Simulation summary

| Crystal | Symmetry | Method | Formation energy from the elements [eV/atom] | experiment |
|---|---|---|---|---|
| ordered GaSn$_{0.5}$Ge$_{0.5}$S$_{3}$ | Fdd2 | r2SCAN+rVV10 | -0.6 | - |
| Ba$_{2}$PtO$_{3}$ | Immm | r2SCAN | -2.2 | - |
| BaSn$_{2}$O$_{3}$ | C2 | r2SCAN | -2.0 | - |
| inverse spinel magnesium indium oxide | Imma | r2SCAN | -2.1 | - |
| tungsten diselenide | P$\bar{6}$m2 | r2SCAN+rVV10 | -0.6 | WSe2 (P63/mmc): formation enthalpy -190 kJ/mol (at 298 K) |
| Ag(BF$_{4}$)F | P4/n | r2SCAN | -2.3 | - |
| CeSe2S | P21/m | r2SCAN+rVV10 | -1.5 | - |
| spinel CuRh$_{2}$S$_{4}$ | - | r2SCAN | -0.6 | - |
| FeNbTe$_{3}$ | P2$_{1}$/m | r2SCAN+rVV10 | -0.4 | - |
| B1 sodium bromide | - | r2SCAN+rVV10 | -1.8 | formation enthalpy -361 kJ/mol (compiled standard enthalpy) |
| CuCrGeS$_{4}$ | Imma | r2SCAN | -0.7 | - |
| La$_{4}$Cu$_{4}$O$_{4}$SeS$_{3}$ | P4mm | r2SCAN | -2.3 | - |
| ordered Hf$_{0.5}$Ti$_{0.5}$F$_{3}$ | R$\bar{3}$m | r2SCAN+U | -3.8 | - |
| TiVO3 | R-3 | r2SCAN+U | -2.9 | - |
| KAl(BH4)4 | Fddd | r2SCAN | -0.2 | - |
| rock-salt cadmium telluride | Fm$\bar{3}$m | r2SCAN+rVV10 | -0.4 | CdTe (zincblende, F-43m): formation enthalpy -22.1 kcal/mol |
| CuAs2O4 | P42/mbc | r2SCAN | -1.1 | - |
| Y$_{3}$N$_{2}$ | R$\bar{3}$m | r2SCAN+rVV10 | -1.6 | - |
| CaAu$_{4}$Sb$_{2}$ | Pnma | r2SCAN | -0.3 | - |
| hexagonal perovskite Ba$_{3}$MgSb$_{2}$O$_{9}$ | - | r2SCAN | -2.5 | - |
| CsNdS$_{2}$ | R$\bar{3}$m | r2SCAN+rVV10 | -2.1 | - |
| ZrSnF6 | Fm-3m | r2SCAN | -3.4 | - |
| La$_{2}$CuSbS$_{5}$ | Ima2 | r2SCAN | -1.5 | - |
| CaMoF$_{6}$ | R$\bar{3}$ | r2SCAN+U | -3.3 | - |